HSE06 predicts that ordered SnSe0.5Te0.5 [Cm] ([100] axis strained uniaxially by +1%) has a computed lowest direct band-gap energy E_dir of 1.058 eV.
PBEsol predicts that Al2Ti2O7 [C2/c] (at 6 GPa) has a computed lowest direct band-gap energy E_dir of 3.591 eV.
sX-LDA gives Cu2GeSSe2 [Cmc2_1] a computed lowest direct band-gap energy E_dir of 1.082 eV and a median photon energy of the optical transitions of 4.259 eV.
evGW0@r²SCAN gives orthorhombic AgCNS [Pnnm] ([001] axis strained uniaxially by -2%) a computed lowest direct band-gap energy E_dir of 4.057 eV.
r²SCAN0 predicts that BeCd3Se2Te2 [Pmm2] has a computed lowest direct band-gap energy E_dir of 2.464 eV.
LDA gives BeNa2GeS4 [I-4] (on the lattice of BeAg2GeS4) a computed lowest direct band-gap energy E_dir of 3.125 eV.
M08-HX predicts that TiGeO4 [I-4m2] has a computed lowest direct band-gap energy E_dir of 7.900 eV.
PBEsol gives wurtzite GaP a computed lowest direct band-gap energy E_dir of 1.298 eV. When GaP (P63mc) is measured, the band gap is 2.19 eV (nanostructure, film, 10 K, photoluminescence excitation).
PBE0-1/3 gives alpha-PbO [P4/nmm] (+2% uniaxial strain along [110]) a computed lowest direct band-gap energy E_dir of 4.473 eV. Experiment gives unstrained PbO (P4/nmm) a smallest direct gap of 2.84 eV (300 K, optical absorption).
HSE06 gives K3GaF6 [I4/m] a computed lowest direct band-gap energy E_dir of 8.350 eV.
HSE06 gives MgCd2ZnS4 [P-42m] (with the lattice vectors of MgCd2ZnSe4) a computed lowest direct band-gap energy E_dir of 2.363 eV.
HSE06+D3(BJ) predicts that SiCl2F3I [Cmce] (under an applied pressure of 0.5 GPa) has a computed lowest direct band-gap energy E_dir of 3.789 eV and a directionally averaged hole effective mass (harmonic mean) of 1.232 mₑ.
HSE06 gives RbBrF2 [R-3m] a computed lowest direct band-gap energy E_dir of 4.550 eV.
HLE17 gives C8H4N2 [P2_1/c] (under an applied pressure of 1.5 GPa) a computed lowest direct band-gap energy E_dir of 3.370 eV.
HSE06 gives Na2Li2TiS2O2 [C2/m] (under an applied pressure of 4 GPa) a computed lowest direct band-gap energy E_dir of 1.130 eV and a median photon energy of the optical transitions of 5.994 eV.
HSE06 gives SrCaCu2As2 [P-3m1] ([0001] axis strained uniaxially by -1.5%) a computed lowest direct band-gap energy E_dir of 1.150 eV.
rVV10 predicts that C4H6O2S2 [P-1] (at 6 GPa) has a computed lowest direct band-gap energy E_dir of 2.219 eV.
GW (G₀W₀@r²SCAN) gives PbH4 [C2/c] (under an applied pressure of 2 GPa) a computed lowest direct band-gap energy E_dir of 6.120 eV.
QSGW predicts that Cs2LiNF6 [Fm-3m] (under an applied pressure of 6 GPa) has a computed lowest direct band-gap energy E_dir of 6.299 eV.
B3LYP gives β-InSe [P63/mmc] (+2.25% shear strain between [11-20] and [1-100]) a computed lowest direct band-gap energy E_dir of 1.529 eV. As measured, unstrained InSe (P63/mmc) has a band gap of 1.34 eV (12 K, photoluminescence).
M05 gives ZnTe [P6_422] (ε_biax = -2.4% in the (11-20) plane) a computed lowest direct band-gap energy E_dir of 1.902 eV. As measured, unstrained ZnTe (F-43m) has a band gap of 2.26 eV (298 K).
HSE06 gives Sr2ZrTiN4 [P4mm] a computed lowest direct band-gap energy E_dir of 2.003 eV.
HSE06+D3(BJ) predicts that C14H10N2 [P2_1/c] (under an applied pressure of 1 GPa) has a computed lowest direct band-gap energy E_dir of 3.381 eV.
HSE06 gives BaSrNb4O12 [P2/m] (-2.4% biaxial strain in the (100) plane) a computed lowest direct band-gap energy E_dir of 4.761 eV. Experiment gives unstrained Ba0.5Sr0.5Nb2O6 (alloy, P4bm) a smallest direct gap of 4.4 eV (photoelectrolysis quantum efficiency).
LDA predicts that chalcopyrite MgSiP2 ([110] axis strained uniaxially by -1.5%) has a computed lowest direct band-gap energy E_dir of 1.265 eV. When unstrained MgSiP2 (chalcopyrite, I-42d) is measured, the band gap is 2.03 eV (298 K, pseudodirect, E perpendicular to c, photoconductivity).
r²SCANh gives CdZn5Se4Te2 [P31m] (on the lattice of MgZn5Se4Te2) a computed lowest direct band-gap energy E_dir of 1.991 eV.
evGW@r²SCAN predicts that Ca3SiO [Imma] has a computed lowest direct band-gap energy E_dir of 0.958 eV. Experiment gives it a band gap of 0.87 eV (powder, diffuse reflectance).
MVS predicts that N [P4_2/mnm] has a computed lowest direct band-gap energy E_dir of 7.896 eV. Experimentally, N2 (Pa-3) has an optical gap of 8.5 eV (film, 6 K, VUV absorption).
HSE06 predicts that β-SnS [Cmcm] (ε_biax = +3% in the (001) plane) has a computed lowest direct band-gap energy E_dir of 1.254 eV, a strain energy of 6.769 meV/atom and an average in-plane stress (tensile positive) of 1.366 GPa. When unstrained SnS (orthorhombic, Pnma) is measured, the smallest direct gap is 1.3 eV (bulk).
PBEsol predicts that zircon-type LuVO4 has a computed lowest direct band-gap energy E_dir of 2.875 eV. As measured, it has an optical gap of 3.76 eV (at an unstated temperature, by optical absorption, on a single crystal).
HSE06 predicts that Mg5ZnSTe5 [P3m1] has a computed lowest direct band-gap energy E_dir of 2.414 eV.
PBEsol gives MgHgZn4Te6 [P3m1] a computed lowest direct band-gap energy E_dir of 0.564 eV.